PET-OMAD-S+D3(BJ) (machine-learned potential) gives TeO2 (tellurium dioxide) (#43) (remark: doubtful: it relaxed to a cell whose proportions differ from the given one's by over 8%) a cell volume per atom of 14.6 Å³ per atom. Experimentally, TeO2 (P41212) has a volume of 14.66 Å³/atom (diffraction). MS-B86bl predicts that Os3As2 (P-3m1) has a cell volume per atom of 15.3 Å³ per atom. MACE-MPA-0 (machine-learned potential) predicts that Ni3Mo (#166) has a cell volume per atom of 12.2 Å³ per atom. Measurements on Ni3Mo (Pmmn) find a volume of 11.90 Å³/atom (diffraction). rVV10 gives In2As2STe5 (#160) a cell volume per atom of 29.3 Å³ per atom. r2SCAN-L gives Ga2Ir3B (#25) a cell volume per atom of 13.4 Å³ per atom. LDA gives CoNbSi (#216) a cell volume per atom of 14.1 Å³ per atom. OFR2 predicts that IrNaK2H6 (#225) ((110) in-plane biaxial strain of +1.6%) has a cell volume per atom of 12.8 Å³ per atom. r2SCAN predicts that L12 Pd3Cr ([001] axis strained uniaxially by -0.5%) has a cell volume per atom of 14.7 Å³ per atom.